rock-salt PbSe [Fm-3m, no. 225] by HSE06 -> computed largest energy gap near the Fermi level 0.902 eV, computed energy separation between the highest filled and lowest empty states 0.902 eV; vs expt.: band gap 0.27 eV (cubic, 300 K)
AgP2BiSe6 [P2_1, no. 4] by PBE -> atomic volume 29 A^3/atom; vs expt.: AgP2BiSe6 (R-3): volume 25.30 Å³/atom (293 K, diffraction)
Mg2HfTiO6 [R3m, no. 160] by MACE-MPA-0 (machine-learned potential) -> highest Γ-point phonon frequency of the simulation cell 836.8 cm^-1
graphite (C) [P6_3/mmc, no. 194], freestanding sheet, layer count 3 by PBE -> computed energy band gap 0.0 eV; vs expt.: C (P63/mmc): band gap 0.0 eV (film, 1 layer, electrical transport in field-effect transistors)
Ge2N2O [Cmc2_1, no. 36] by PBE -> unit cell dimension a 9.459 Å, lattice parameter b 5.849 Å, cell parameter along the c axis 5.193 Å, mass per unit volume 4.375 g cm⁻³, mean distance to the closest neighbouring atom 1.817 Å, shortest interatomic contact 1.794 Å; vs expt.: a = 9.312, b = 5.755, c = 5.105 Å (diffraction, on the paper's own axes)
AuCu3-type YIn3(111) surface [Pm-3m, no. 221], 10.7 Å thick film by PBE (remark: doubtful) -> average DOS within approximately ±0.2 eV of the Fermi level 0.525 states/eV per atom
ordered Mg0.6Zn0.4O [C2/m, no. 12], V_Zn^{×} center, 30 atoms per supercell by PW91 -> net magnetic moment of the simulation cell (spin only) 1.996 μ_B, max. atomic spin moment ms 0.149 μ_B
TiSi, thin (100)-oriented layer, ~11 Å thick by PBE -> workfunction 3.8 eV
ordered W0.5Mo0.5Se2 [C2/m, no. 12], freestanding sheet, layer count 2 by HSE06@PBE -> conduction band minimum below the vacuum level 3.5 eV
TiSnSSe3 [Pm, no. 6], freestanding sheet, layer count 3 by LDA (remark: doubtful) -> workfunction 6.1 eV
LaAuAl3(100) surface [I4mm, no. 107], 8.8 Å thick film by PBEsol (remark: doubtful: it includes the strain energy of another functional's geometry) -> specific surface energy 1.4 J/m2
Al2SSe, sheet by HSE06+D3(BJ) -> conduction band minimum below the vacuum level 3.8 eV
Cs2HgO2 [I4/mmm, no. 139] by PBE -> unit cell dimension a 4.538 Å, cell parameter along the c axis 14.53 Å, mass per unit volume 5.532 g cm⁻³, mean distance to the closest neighbouring atom 2.352 Å, shortest interatomic contact 1.986 Å; vs expt.: a = 4.35, c = 14.51 Å (diffraction)
WSSe [Cm, no. 8], freestanding sheet, layer count 2 by LDA (remark: doubtful) -> conduction band minimum below the vacuum level 4.0 eV
CrSiTe3, sheet by HSE06 (remark: doubtful: the step to a band edge, which was taken from another method's bands, may not hold here) -> computed largest energy gap near the Fermi level 1.145 eV, computed energy separation between the highest filled and lowest empty states 1.145 eV
ScTaB2 [Pmn21] by MS2 -> average DOS within approximately ±0.2 eV of the Fermi level 0.489 states/eV per atom
Lu2In3N5(010) surface [Immm, no. 71], 9.5 Å thick film by PBE -> mean distance to the closest neighbouring atom 2.320 Å, separation of the film's two opposite outermost atomic planes 7.165 Å, shortest interatomic contact 2.245 Å
Cd2AsCl(11-20) surface [P3m1, no. 156], 4.4 Å thick film by PBEsol -> computed min. direct gap 2.026 eV
HfSnS2Se2 [P2/m, no. 10] by PBE+D3(BJ) -> unit cell dimension a 5.915 Å, lattice parameter b 3.693 Å, cell parameter along the c axis 6.550 Å, mass per unit volume 6.036 g cm⁻³, mean distance to the closest neighbouring atom 2.612 Å, lattice parameter β (conventional cell) 93.20 deg
PtPdSe2S2(001) surface [P2_1/c, no. 14], 8.4 Å thick film by TPSS (remark: doubtful: the gap is so narrow that the bands may be crossed or inverted) -> computed energy band gap 0.1 eV
ordered Hg0.375Zn0.625S [P3m1, no. 156], Tl_Hg center (site 3 of 3), 1 out of 9 by PBE -> unit cell dimension a 3.979 Å, cell parameter along the c axis 26.54 Å, average distance from the dopant site to its 4 nearest neighbors 2.697 Å, relative change in volume per atom 0.847 %
MnFePtNi9 [Amm2, no. 38] by SCAN -> average DOS within approximately ±0.4 eV of the Fermi level 0.802 states/eV per atom, spin polarisation near the Fermi level -56.49 %, max. atomic spin moment ms 3.634 μ_B
B2 HfCo [Pm-3m, no. 221] by PBE -> computed energy band gap 0.0 eV
Sc2InN3(110) surface [I4/mmm, no. 139], 6.8 Å thick film by SevenNet-0 (machine-learned potential) -> specific surface energy 0.9 J/m2
ordered TiS1.5Se0.5 [Cm, no. 8] by PBE+D3(BJ) -> heat of formation -1.2 eV/atom
K4HgAsP [R3m, no. 160] by PBEsol -> atomic volume 36 A^3/atom
Mg5ZnO6(100) surface [C2/m, no. 12], 6.4 Å thick film by PBE -> specific surface energy 0.9 J/m2
WVS3Se [P3m1, no. 156], Bi_V center, 1 out of 4 by SevenNet-0 (machine-learned potential) (remark: doubtful: it includes the strain energy of another functional's geometry) -> substitutional energy 3.6 eV
chalcopyrite CuInSe2(110) surface, 8.2 Å thick film by HSE06 -> conduction band minimum below the vacuum level 4.1 eV; vs expt.: CuInSe2 (I-42d): electron affinity 4.58 eV
BiSb3S2Te4(010) surface [Cm, no. 8], 8.3 Å thick film by PBE -> computed min. direct gap 1.163 eV
CrAsBr [P3m1, no. 156] by rev-vdW-DF2 -> atomic volume 22 A^3/atom
Fe2PBr [P4mm, no. 99], freestanding sheet, layer count 2 by LDA -> net spin moment 1.2 μB per atom